{"formula": "Pd5Fe", "sg": "P-62m, hexagonal", "xc": "N12", "V/N [A^3/atom]": 14.4}
{"formula": "GeC", "sg": "P-6m2", "xc": "GGA-PBEsol", "V/N [A^3/atom]": 11.0}
{"formula": "germanium (Ge)", "case": "at p = 2 GPa", "experiment": "Ge (Fd-3m) at ambient pressure: volume 22.63 Å³/atom (diffraction)", "xc": "GFN1-xTB (tight binding)", "V/N [A^3/atom]": 23.7}
{"formula": "molybdenum boron carbide (Mo2BC)", "sg": "Amm2, orthorhombic", "xc": "r2SCAN+rVV10", "V/N [A^3/atom]": 10.0}
{"formula": "ordered TiSi0.5Ge0.5O4", "sg": "I-4m2, tetragonal", "xc": "SevenNet-0 (machine-learned potential)", "V/N [A^3/atom]": 10.4}
{"formula": "Au3K3P2", "sg": "R-3m, rhombohedral", "xc": "MACE-MPA-0 (machine-learned potential)", "remark": "doubtful: it relaxed to a cell whose proportions differ from the given one's by over 8%", "V/N [A^3/atom]": 30.0}
{"formula": "CoMoNbTi", "sg": "F-43m, cubic", "xc": "HSE06 hybrid DFT", "V/N [A^3/atom]": 15.2}
{"formula": "AlSBr", "sg": "Pmn21, orthorhombic", "xc": "HSE06+D3", "V/N [A^3/atom]": 26.8}
{"formula": "NaSrRhF6", "sg": "P312", "xc": "r2SCAN meta-GGA", "V/N [A^3/atom]": 15.1}
{"formula": "ScSeF", "sg": "C2/m, monoclinic", "xc": "rVV10", "V/N [A^3/atom]": 18.4}
{"formula": "CuAu2BiIn", "sg": "P3m1", "xc": "r2SCAN meta-GGA", "V/N [A^3/atom]": 21.1}
{"formula": "SrMg2SbBi", "sg": "P3m1, trigonal", "xc": "r2SCAN meta-GGA", "V/N [A^3/atom]": 31.2}